First-principles data

| formula | space group | system | theory | result | lab value |
|---|---|---|---|---|---|
| cubic perovskite yttrium monoaluminate | Pm3̄m | - | LDA (VWN) | hole conductivity effective mass (directional harmonic mean) 0.795 m₀ | - |
| ZrTi₃O₈ | P1 | (001) in-plane biaxial strain of +0.5% | LDA | calculated direct gap E_g,dir 2.574 eV | - |
| Al₅Cl₉ | R3̄c | at 6 GPa | PBEsol | cell length a 10.97 Å; cell parameter along the c axis 15.67 Å; mass per unit volume 2.771 g cm⁻³; average nearest-neighbor distance ⟨d_NN⟩ 2.418 Å; d_avg (Al site to first-shell neighbours) 2.943 Å | - |
| HfTaGe2 | P4/mmm | - | r²SCAN | near-Fermi-level density of states (DOS, window half-width ≈ 0.2 eV) 0.476 states/eV per atom; mean Fermi velocity ⟨v_F⟩ 5.348 10⁵ m/s; modulus of rigidity (Hill average) 70.05 GPa; modulus of elasticity (Hill average) 180.7 GPa; elastic stiffness coefficient c11 231.3 GPa; elastic stiffness coefficient c12 150.3 GPa | - |
| WVO₄ | Cmmm | - | PBE | near-Fermi-level density of states (DOS, window half-width ≈ 0.2 eV) 0.425 states/eV per atom; electron spin polarization in an energy window around E_F 64.79 %; highest spin magnetic moment among all atomic sites 1.666 Bohr magnetons | - |
| NiAs-type nickel bismuthide | P6₃/mmc | - | SevenNet-l3i5 (machine-learned potential) | volume 20 Å³ per atom | - |
| Ti₃VAl₂C₂ | P3m1 | - | PBEsol | near-Fermi-level density of states (DOS, window half-width ≈ 0.2 eV) 0.418 states/eV per atom | - |
| nickel (Ni) | Fm3̄m | - | optB88-vdW | volume 11 Å³ per atom | volume = 10.94 Å³/atom (diffraction) |